Simulation summary

Hf5 S3 Se5 Te2 (P3m1, trigonal), +4.5% biaxial strain in the (0001) plane, other dimensions held | HISS | calculated smallest direct gap 1.351 eV
B2 ruthenium monoaluminide | r2SCAN | resistivity at 300 K 6.8 μΩ cm [lab value: resistivity = 14.3 μΩ cm (polycrystal, 300 K, van der Pauw)]
FrLuSe2 (R-3m) | PBEsol | lowest optical phonon at the zone centre (negative if imaginary) 44.86 cm⁻¹ | mean electronic relative permittivity 6.257 | long-wavelength refractive index (mean over directions) 2.501 | birefringence (extraordinary less ordinary index) -0.128
Ge1 Pd1 Ti1 (P-62m, hexagonal), +1.2% biaxial strain in the (0001) plane | SevenNet-0 (machine-learned potential) | energy relative to the unstrained cell 1.234 meV/atom | mean in-plane stress, positive in tension 1.015 GPa